a Pourbaix diagram (r²SCAN, with tabulated energies of ions and oxides) predicts that the sodium lutetium telluride NaLuTe2 (space group R-3m) (pH: 7) has a Pourbaix decomposition energy at pH 7 and 1.23 V of 3.75 eV atom⁻¹, an atomic fraction lost to dissolution or gas evolution at pH 7 and 1.23 V (excluding O and H) of 100 % and a volume of oxygen-bearing solid decomposition products relative to the original volume at 1.23 V and pH 7 of 0.0.

r²SCAN predicts that Pd5HgAs (space group P4/mmm) has a mass density of 11.74 g/cm3, a decomposition energy ΔEd (compound minus competing phases) of -36 meV atom⁻¹, a cohesion energy of 3.73 eV atom⁻¹ and a total density of states (TDOS) at EF of 0.35 per eV per atom.

r²SCAN+rVV10 predicts that the barium calcium titanium oxide Ba2CaTi3O9 (space group P4/mmm) has a mass density of 5.46 g/cm3, a decomposition energy ΔEd (compound minus competing phases) of 29 meV atom⁻¹ and a cohesion energy of 6.59 eV atom⁻¹.

r²SCAN+rVV10 gives the platinum indium selenide PtIn7Se20 (space group P1) a mass density of 5.48 g/cm3, a decomposition energy ΔEd (compound minus competing phases) of 96 meV atom⁻¹ and a cohesion energy of 3.18 eV atom⁻¹.

r²SCAN gives the (100) surface plane of YGa6 intermetallic (space group P4/nbm) an E_surf of 0.8 J/m^2.

r²SCAN predicts that the (112) surface of Y5Si4 (space group P41212) has an E_surf of 1.3 J/m^2.

r²SCAN+rVV10 gives anti-CdI2-type Ti2O (space group P-3m1) a mass density of 5.14 g/cm3, a decomposition energy ΔEd (compound minus competing phases) of 7 meV atom⁻¹, a cohesion energy of 6.25 eV atom⁻¹ and a total density of states (TDOS) at EF of 0.31 per eV per atom. When it is measured, the density is 5 g/cm³ (hexagonal, X-ray density).

r²SCAN+rVV10 gives the praseodymium lutetium selenide PrLuSe3 (space group Cmcm) a modulus of rigidity (G) of 35 GPa and a tensile modulus of 91 GPa.

GGA-PBEsol gives the aluminum germanide Al5Ge (space group Cmmm) a volume per atom of 16 Å^3/atom.

r²SCAN gives Hf36Sn18GeP17 (space group P-3m1) a magnetic moment of 0.0 μB per atom.

r²SCAN gives the calcium hafnium nitride Ca4HfN4 (space group P-1) a bulk modulus of 95 GPa.

r²SCAN gives tin sesquioxide (Sn2O3) (space group P2_1/c) a mass density of 6.15 g/cm3, a decomposition energy ΔEd (compound minus competing phases) of 8 meV atom⁻¹ and a cohesion energy of 4.64 eV atom⁻¹.

r²SCAN predicts that the samarium cobalt boride SmCo4B (space group P6/mmm) (remark: 4f moments left out; the magnetic order is undecided) has a magnetic moment of 0.7 μB per atom. As measured, SmCo4B (P6/mmm) has a saturation moment per atom of 0.527 μB.

r²SCAN+rVV10 gives the bismuth scandium telluride BiScTe3 (space group Pnma) a mass density of 6.42 g/cm3, a decomposition energy ΔEd (compound minus competing phases) of 34 meV atom⁻¹ and a cohesion energy of 3.68 eV atom⁻¹.

r²SCAN predicts that Zr4SiC3 (space group P63/mmc) (face: (0 0 1)) has a (001) surface energy (lowest-energy termination) of 2.39 J/m^2.

r²SCAN gives kappa-Hf9W4Co a mass density of 14.52 g/cm3, a decomposition energy ΔEd (compound minus competing phases) of 16 meV atom⁻¹, a cohesion energy of 6.82 eV atom⁻¹ and a total density of states (TDOS) at EF of 0.93 per eV per atom.